* wurtzite SiGe (space group P63mc): GFN1-xTB (tight binding) average volume per atom 23.2 Å3/atom
* SnPtS4 (tin platinum sulfide) (space group C2/m), uniaxial strain ∥ [001]: -1.5%: PBE+D3(BJ) average volume per atom 20.8 Å3/atom
* wurtzite aluminum antimonide: GGA-PBE average volume per atom 30.2 Å3/atom; vs experiment: AlSb (F-43m): volume 28.86 Å³/atom (diffraction)
* ZrCr4N5 (zirconium chromium nitride) (space group I4/mmm): PET-OMat-S (machine-learned potential) average volume per atom 9.8 Å3/atom
* Mo3ReS8 (molybdenum rhenium sulfide) (space group Pmm2): GFN1-xTB (tight binding) (remark: doubtful: it relaxed to a cell whose proportions differ from the given one's by over 8%) average volume per atom 17.7 Å3/atom
* Ag2BaMgO8P2 (space group P-3m1): SevenNet-0+D3(BJ) (machine-learned potential) average volume per atom 12.7 Å3/atom
* lithium tantalate (space group C2/c), ε_biax = -3% in the (100) plane: MACE-MPA-0 (machine-learned potential) average volume per atom 12.0 Å3/atom; vs experiment: unstrained LiTaO3 (R3c): volume 10.56 Å³/atom (diffraction)
* K5AgSe3 (potassium silver selenide) (space group P-62m), ε_biax = +1.5% in the (0001) plane: GGA-PBEsol average volume per atom 36.8 Å3/atom
* MoReS2Se2 (space group P-6m2): PBE+D3(BJ) average volume per atom 17.9 Å3/atom
* tungsten trioxide (space group P4/nmm): GGA-PBE average volume per atom 14.3 Å3/atom; vs experiment: volume 13.83 Å³/atom (diffraction)
* W-Ni-Al compound WNi2Al (space group Fm-3m), at 8 GPa: PET-OMAD-S (machine-learned potential) average volume per atom 12.1 Å3/atom
* Sn3ZrS4Se4 (space group P-3m1): rev-vdW-DF2 average volume per atom 24.5 Å3/atom
* tin (space group P63/mmc): GGA-PBE average volume per atom 36.7 Å3/atom; vs experiment: Sn (I41/amd): volume 27.05 Å³/atom (diffraction)
* ordered W0.5Mo0.5O3 (space group Cmm2), at 3 GPa: GGA-PBE average volume per atom 14.1 Å3/atom
* Hg2CuSn (space group Fm-3m): rev-vdW-DF2 average volume per atom 22.5 Å3/atom
* Au2Pb (space group Fd-3m), -2% biaxial strain in the (001) plane: PET-OMat-S (machine-learned potential) average volume per atom 22.1 Å3/atom; vs experiment: unstrained Au2Pb (Fd-3m): volume 20.75 Å³/atom (diffraction)
* ordered Ge1.5Si1.5N4 (space group Pm): GGA-PBEsol average volume per atom 11.4 Å3/atom
* W2CoPt (space group Pmm2): GGA-PBEsol average volume per atom 14.0 Å3/atom
* AlAsIn2Sb2 (space group P3m1), at 6 GPa: GGA-PBEsol average volume per atom 27.8 Å3/atom
* Pt2NiAg2Cu7 (space group Pmm2), +2% biaxial strain in the (001) plane: EAM (force field) average volume per atom 13.1 Å3/atom
* trigonal tellurium: r2SCAN+D4 average volume per atom 34.9 Å3/atom; vs experiment: volume 33.99 Å³/atom (diffraction)
* nickel monoaluminide (space group Pnma): PET-MAD-S 1.6 (machine-learned potential) average volume per atom 11.9 Å3/atom; vs experiment: NiAl (Pm-3m): volume 11.96 Å³/atom (diffraction)
* TaSbS5 (space group I4mm): SevenNet-l3i5 (machine-learned potential) average volume per atom 37.8 Å3/atom
* Eu-Yb-Mg-Bi compound EuYbMg4Bi4 (space group C2/m): GGA-PBEsol average volume per atom 29.4 Å3/atom
* Ge2SbInTe5 (space group P3m1), P3m1 order with 40% unlike pairs: r2SCAN+rVV10 average volume per atom 29.4 Å3/atom
* YScAl2O6 (yttrium scandium aluminum oxide) (space group P-3m1): GGA-PBE average volume per atom 11.3 Å3/atom
* Pb2HfTiO6 (lead hafnium titanium oxide) (space group Fm-3m), ε_biax = -1% in the (001) plane: MACE-MPA-0 (machine-learned potential) average volume per atom 13.3 Å3/atom
* cubic lanthanum scandate: SevenNet-l3i5 (machine-learned potential) average volume per atom 13.5 Å3/atom; vs experiment: LaScO3 (Pnma): volume 13.31 Å³/atom (diffraction)
* corundum-type titanium(III) oxide (space group R-3c): GGA-PBEsol average volume per atom 10.2 Å3/atom; vs experiment: volume 10.53 Å³/atom (diffraction)
* NaMnAs (sodium manganese arsenide) (space group P4/nmm), ε_biax = +2.4% in the (110) plane: MACE-MPA-0+D3(BJ) (machine-learned potential) average volume per atom 18.6 Å3/atom; vs experiment: unstrained NaMnAs (P4/nmm): volume 20.87 Å³/atom (diffraction)
* ordered Cd0.5Zn0.5S (space group P3m1): Stillinger-Weber (force field) average volume per atom 22.1 Å3/atom
* Ta6GeSi (space group Pm-3), -2% biaxial strain in the (001) plane: r²SCAN average volume per atom 16.4 Å3/atom